compound; space group; system; measured; method; remark; volume [Å³/atom]
germanium selenide; #156; -; GeSe (Pnma): volume = 22.91 Å³/atom (diffraction); rev-vdW-DF2; -; 26
ZnCoSr2O2Se2; #156; -1.5% uniaxial deformation along [11-20]; -; HSE06; not the ground state; 21
ZnNiBa4; #123; -; -; PET-OMat-S (machine-learned potential); -; 41
defect chalcopyrite manganese thiogallate; -; (001)-plane biaxial strain: -3%; unstrained MnGa2S4 (C2/c): volume = 20.77 Å³/atom (diffraction); r2SCAN+rVV10; -; 21
Pb2TeCl2; #166; -; -; vdW-DF3-opt2; -; 32
RhSb; P63/mmc; -; RhSb (Pnma): volume = 18.26 Å³/atom (diffraction); BEEF-vdW; -; 20
SnSi2; #156; (0001)-plane biaxial strain: +1.2%; -; PBEsol; -; 25
Fr2Na3Cl5; C2/m; -; -; PBEsol; -; 30
Pd3Hg2; #12; -; -; BEEF-vdW; -; 18
HfNb3C2N2; P3m1; -; -; PBEsol; -; 11
AgBSe2; #122; -; -; LDA; -; 18
ordered Ga0.5Al0.5As0.25P0.75; #156; -; -; PET-OMat-S (machine-learned potential); -; 22
Ca6SeSTe4; #12; -; -; PBEsol; -; 29
Zr5MoSi4; P4/m; -; -; HISS; -; 18
ordered MgS0.5Te0.5; #156; -1% uniaxial deformation along [0001]; -; LDA; -; 27
Bi2CaBa2; #164; -; -; HSE06; -; 43
ordered Si0.5Sn0.25Ge0.25; #9; -; -; LDA; -; 23
Rb2CuAuC4; Pmmm; at 1.5 GPa; -; MACE-MPA-0 (machine-learned potential); -; 23
PbSn2Si; #156; pressurized to 3 GPa; -; r2SCAN+SOC; -; 31
Ti2WSi6; C222; -; -; WC; -; 14
SnAgLi2; #216; -; volume = 17.58 Å³/atom (diffraction); optB88-vdW; -; 18
antiperovskite SnSr3O; #221; (001)-plane biaxial strain: -2.4%; -; MACE-MPA-0 (machine-learned potential); -; 27
ordered Mg0.25Cd0.25Zn0.5Te; #115; -; -; r²SCAN; -; 31
ZnRu2Y2; #71; -; -; PBEsol; -; 19